Computed values

- Mn2CsP2 [#139], spins alternating (100) planes: LDA electronic density of states near the Fermi level (within about 0.4 eV) 0.718 states/eV per atom, highest spin magnetic moment among all atomic sites 2.622 Bohr magnetons; vs lab value: Mn2CsP2 (I4/mmm): ordered moment 2.94 μB (for Mn, at 3.5 K, by neutron diffraction, on a powder)
- Cu2Nb3S6Te [Amm2]: LDA electronic density of states near the Fermi level (within about 0.4 eV) 0.418 states/eV per atom